Q: What does PET-OMat-S (machine-learned potential) give for manganese palladium cadmium antimonide (Mn2PdCdSb2) [R3m] (remark: not the ground state)?
A: The volume is 22.7 Å³ per atom.

Task: estimate the MACE-MPA-0 (machine-learned potential) result for lead germanide (Pb3Ge13) [P3m1].
Answer: volume 26.5 Å³ per atom

Task: estimate the GGA-PBEsol result for ordered Hf0.5Zr0.5NiAl [Amm2] (+2% isotropic strain within the (001) plane).
Answer: volume 15.7 Å³ per atom

Task: estimate the vdW-DF2 result for cubic BaSnO3 [Pm-3m].
Answer: volume 15.9 Å³ per atom
In the lab, BaSnO3 (Pm-3m) shows a volume of 13.87 Å³/atom (diffraction).

Q: What does GGA-PBEsol give for intermetallic Ni3In5Al [P3m1]?
A: The volume is 18.4 Å³ per atom.

Task: estimate the MACE-MPA-0 (machine-learned potential) result for Pb5Ge2Si5 [P3m1] (at 2 GPa).
Answer: volume 26.7 Å³ per atom

Task: estimate the GGA-PBE result for tantalum niobium nitride (Ta2NbN3) [P-62m].
Answer: volume 10.9 Å³ per atom

Task: estimate the GGA-PBE result for zirconium niobium nitride (ZrNbN2) [P-3m1].
Answer: volume 11.4 Å³ per atom

Q: What does PET-OMat-S (machine-learned potential) give for scandium nickel tin telluride (Sc2Ni2SnTe) [R3m] (under 3 GPa pressure)?
A: The volume is 18.7 Å³ per atom.

Q: What does MACE-MPA-0+D3(BJ) (machine-learned potential) give for cadmium tin zinc oxide (Cd2SnZnO4) [Amm2] (under 2 GPa pressure)?
A: The volume is 13.7 Å³ per atom.

Q: What does GGA-PBE give for intermetallic AuCuSn2 [P-6m2]?
A: The volume is 21.5 Å³ per atom.

Q: What does DFT-LDA give for Pb4SnSe4Te [R3m] (-0.75% isotropic strain within the (0001) plane)?
A: The volume is 28.5 Å³ per atom.